DFT results

compound	symmetry	system	method	remark	result	experimental value
InGa6P7	I-4m2	-	BEEF-vdW	-	E_f -0.39 eV per atom	-
rhombohedral nickel(II) telluride	R3m	lattice fixed to that of PdTe	MACE-MPA-0 (machine-learned potential)	without LO-TO splitting	highest phonon wavenumber at q = 0 (without LO–TO splitting) 157 cm^-1	-
trigonal Zn6Se5O	P31m	-	PET-MAD-S 1.6+D3(BJ) (machine-learned potential)	-	volume 20.1 Å^3/atom	-
V2Mn3	I4/mmm	on the lattice of V2Ru3	PBEsol+SOC	doubtful	net magnetic moment μ 0.56 μB per atom	-
rhombohedral Cr3Co4Zn	R-3m	-	r2SCAN+rVV10	-	DOS near E_F (about ±0.2 eV) 0.762 states/eV per atom; DOS spin polarization near E_F 74.17 %; largest on-site spin moment 1.388 μ_B	-
CaFe2Al3	P4/mmm	-	HSE06	-	DOS near E_F (about ±0.2 eV) 0.243 states/eV per atom; DOS spin polarization near E_F -0.59 %; largest on-site spin moment 2.771 μ_B	-
BaTiN2	I-42d	at 10 GPa	PBEsol	-	volume 15.2 Å^3/atom	-
Mo2N	R-3m	-	r2SCAN	-	a-axis length 2.880 Å; unit-cell edge length c 14.97 Å; mass density 9.534 g/cm3; mean nearest-neighbor separation 2.145 Å	Mo2N (fcc, Fm-3m): density 9.46 g/cm³
hexagonal HfAu2	P6/mmm	-	LDA	-	DOS near E_F (about ±0.2 eV) 0.475 states/eV per atom; mean magnitude of the group velocity on the Fermi surface 6.200 10⁵ m/s	-
orthorhombic rubidium hydrosulfide	Cmc21	at p = 3 GPa	r2SCAN	-	calculated VBM–CBM gap 4.30 eV	-
monoclinic Cd4Zn2SeS3Te2	C2	(001) biaxial strain, ε = -4.5%	HSE06	-	calculated VBM–CBM gap 1.55 eV	-
Hf2VAu	P4/mmm	-	r2SCAN	-	electron-phonon resistivity at 300 K 40.5 micro-ohm cm	-
wurtzite ZnS	P63mc	+2.25% shear strain between [1-100] and [0001]	Stillinger-Weber (force field)	-	E_strain 0.646 meV atom⁻¹; shear stress τ 0.473 GPa	-
K2ScInI4Br2	P-1	on the lattice of Rb2ScInI4Br2	PBEsol	-	static dielectric constant 14.2	-
orthorhombic In2SMoO8	Cmmm	-	MACE-MPA-0 (machine-learned potential)	-	volume 11.5 Å^3/atom	-
orthorhombic dititanium oxide	Pnnm	lattice fixed to that of Zr2O	HSE12s	-	DOS near E_F (about ±0.2 eV) 0.425 states/eV per atom	-
hexagonal BaAg2Al3	P6/mmm	-	optB88-vdW	-	volume 21.8 Å^3/atom	-
tetragonal Pb6SnSe7	I4/mmm	-	HSE06	-	E_f -0.58 eV per atom	-
orthorhombic ordered Mg0.75Zn0.25Se	Amm2	-	PBEsol	-	E_f -1.03 eV per atom	-
orthorhombic strontium yttrium oxide	Cmcm	-	r2SCAN	-	mass density 5.258 g/cm3; mean nearest-neighbor separation 2.278 Å; a-axis length 3.363 Å; cell length b 11.15 Å; unit-cell edge length c 11.10 Å; average nearest-neighbor distance at the 6-coordinate Y site 2.301 Å	SrY2O4 (Pnma): density 5.28 g/cm³ (polycrystal, 298 K, 98.8% dense, geometric measurement)
tetragonal Pd8Te	I4/mmm	-	PBEsol	without LO-TO splitting	highest phonon wavenumber at q = 0 (without LO–TO splitting) 193 cm^-1	-
BaLaPt4	F-43m	-	MACE-MPA-0 (machine-learned potential)	without LO-TO splitting	highest phonon wavenumber at q = 0 (without LO–TO splitting) 176 cm^-1	-
CsCl-type cesium bromide	Pm-3m	-	LDA	without LO-TO splitting	highest phonon wavenumber at q = 0 (without LO–TO splitting) 82 cm^-1	highest zone-centre phonon 76.39 cm⁻¹ (measured phonon dispersion)
monoclinic Mg2SiGeN4	Pc	-	PBEsol	-	average high-frequency dielectric constant 4.715; mean long-wavelength refractive index 2.171	-
cinnabar-type mercuric oxide	-	(11-20) biaxial strain, ε = +4.5%	HSE12s	-	calculated minimum direct energy gap 3.005 eV	-
orthorhombic InGa2P3	Cmc21	+2.4% equibiaxial strain in (100), other strain components zero	r2SCAN	without LO-TO splitting	highest phonon wavenumber at q = 0 (without LO–TO splitting) 358 cm^-1	-
orthorhombic Y2RuNiZn	Imm2	(001) biaxial strain, ε = -2%	mBEEF	-	DOS near E_F (about ±0.2 eV) 0.571 states/eV per atom	-
tetragonal TaRu5Al4	P4/mmm	-	PBEsol	-	electron-phonon resistivity at 300 K 13.0 micro-ohm cm	-
tetragonal CsLiZnSe2	I-4m2	-	r2SCAN+D3(BJ)	-	average electron effective mass 0.23 m0	-
trigonal Nb3Ge2Sn	P3m1	-	PET-OMat-S (machine-learned potential)	-	lowest q = 0 optical phonon frequency ν_opt (minus sign if imaginary) 27.25 cm^-1	-
InAl2P2Sb	Imm2	-	SCAN+rVV10	-	E_f -0.41 eV per atom	-
monoclinic CdMgZn3S2Te3	Cm	-	SOGGA	doubtful	harmonic mean of the directional hole effective masses 0.250 m0	-